NaH [I4/mmm, No. 139], neutral vacancy on the Na sublattice (VNa), biaxially strained by +0.5% in the (001) plane, cell of 32 atoms | GGA-PBEsol | total spin moment ms of the cell: 1 μB | maximum atom-resolved spin moment: 0.025 μB
InGa2PAs2 [I-4m2], (100) surface, 6.1 Å film | GGA-PBEsol | average distance from each atom to its closest neighbor: 2.446 angstrom | film thickness measured between the outermost atomic centers: 4.715 angstrom | shortest nearest-neighbor distance: 2.358 angstrom
NbSiC2 [P6_3mc, No. 186] | GGA-PBE | a: 3.224 angstrom | c: 11.04 angstrom
1T-HfS2, Sc substituting for Hf (ScHf), +3% biaxial strain in the (0001) plane, 1/9 doping | PBE+D3(BJ) | energy of substitution: 0.4 eV
CSi3 (11-20) [P3m1, No. 156], 10.1 Å thick film | r²SCAN | surface energy σ: 0.6 J/m²
NiMoP2 [P63/mmc], (11-20) surface, 8.3 Å film | GGA-PBE (remark: doubtful: it includes the strain energy of another functional's geometry) | surface energy σ: 1.9 J/m²
ordered GaTe0.5Se0.5 [P-3m1, No. 164], two-dimensional (2D) nanosheet, 1-layer slab | PBEsol+D3 | theoretical energy band gap: 1.3 eV [measured: GaTe0.5Se0.5 (alloy, monoclinic, C2/m): band gap 1.8 eV (nanostructure, photoluminescence)]
PdTe2 [P-3m1, No. 164], Br substituting for Te (BrTe), +0.8% biaxial strain in the (0001) plane, 1/18 doping | GGA-PBEsol | energy of substitution: 0.1 eV
Al2B3N5 [R3m, No. 160], neutral vacancy on the Al sublattice (VAl) (site 2 of 2), 40-atom supercell | HSEsol (remark: doubtful) | total spin moment ms of the cell: 0.500 μB | maximum atom-resolved spin moment: 0.205 μB
Pb3SSe2 (001) [Immm, No. 71], 6.4 Å thick film | r²SCAN | surface energy σ: 0.6 J/m²
BeGeAs2 (11-20) [R3m, No. 160], 5.7 Å thick film | WC (remark: doubtful) | average DOS within approximately ±0.2 eV of the Fermi level: 0.264 states/eV per atom
MoSeTe [R3m] | PET-OMAD-S+D3(BJ) (machine-learned potential) | average volume per atom: 21 Å^3/atom